Calculations on CdSnI3Br (space group Cm) with PET-OMat-S (machine-learned potential) (remark: doubtful: it includes the strain energy of another functional's geometry) yield a formation energy referenced to the C2/m phases of CdSnBr4 and CdSnI4 of 3.009 meV/atom.
With PBE+D3(BJ), we obtain for a sheet of CuAlI4 (space group C2/m) (3 layers) an ionization potential (IP) of 4.73 eV.
With MACE-MPA-0 (machine-learned potential), we obtain for the (11-20) Pb4SnSe3Te2 surface (space group R3m, no. 160) (4.5-Å-thick slab) an E_surf of 0.14 J/m².
Calculations on a (11-20) film of GaAlN2 (about 8 Å thick, with B for the outermost Ga) with LDA yield an EA of 3.29 eV.
With PBE+D3(BJ), we obtain for Na4AuCuP2 (sodium gold copper phosphide) (space group C2/m, no. 12) a calculated largest gap near E_F of 0.532 eV and a calculated electronic gap between occupied and empty levels of 0.532 eV.
With PBE0@PBE, we obtain for the (11-20) wurtzite aluminum phosphide surface (space group P63mc, no. 186) (7.8-Å-thick slab) a calculated bandgap of 3.32 eV. As measured, bulk AlP (phase not stated) has a band gap of 2.45 eV (approximate).
With HSE06@PBE, we obtain for the (101) rutile germanium dioxide surface (9.7-Å-thick slab) a calculated bandgap of 3.41 eV. In experiments on bulk GeO2 (rutile, P42/mnm), the band gap is 4.6 eV (single crystal, spectroscopic ellipsometry).
Calculations on WIrO4 (tungsten iridium oxide) (space group Cmmm, no. 65) with PET-MAD-S 1.6 (machine-learned potential) yield an isotropic shear modulus μ (Hill approximation) of 94.19 GPa and an aggregate Young's modulus Y (VRH) of 251.9 GPa.
With HSE06, we obtain for the (100) surface of Y2O2Te (space group I4/mmm) (3.9 Å film) an ionization potential (IP) of 4.97 eV.
Calculations on a (110)-cut slab of zinc selenide (ZnSe) (around 12 angstroms thick, outermost selenium swapped out for sulfur) with WC yield an EA of 4.11 eV.
With PBEsol, we obtain for the (100) Si3C2Ge surface (space group Imm2, no. 44) (6.4-Å-thick slab) an E_surf of 1.62 J/m².
With PBE, we obtain for Ti2SiGe (space group Pmmm, no. 47) a unit-cell parameter a of 3.662 Å, a unit-cell parameter b of 3.783 Å and a cell parameter along the c axis of 4.464 Å.
With r²SCAN, we obtain for the (11-20) SiSn surface (space group P3m1, no. 156) (H-terminated 8.5 Å slab) (remark: doubtful: it includes the strain energy of another functional's geometry) a surface formation energy with respect to the bulk and H2 molecules of 0.299 J/m².
Calculations on a neutral Sn vacancy in GeSiCSn (space group P3m1) (36-atom cell) with PBE yield a mean outward relaxation of the nearest neighbours around the defect of 0.346 Å and a maximum change in position of a host atom of 0.450 Å.
Calculations on the Y-Sc-Cu compound YSc3Cu4 (space group Im-3m, no. 229) with PET-OMAD-S (machine-learned potential) yield an isotropic shear modulus μ (Hill approximation) of 38.25 GPa, an aggregate Young's modulus Y (VRH) of 99.85 GPa, a maximum zone-centre phonon frequency ω_max of the modelled cell of 213.5 cm⁻¹, a formation energy referenced to the Pm-3m phases of YCu and ScCu of 22.48 meV/atom, a Hill-averaged Poisson ratio of 0.305 and a polycrystalline longitudinal sound velocity of 4.896 km/s.
Calculations on Pb5S3Se2 (space group Immm, no. 71) with TPSS yield a calculated bandgap of 0.43 eV.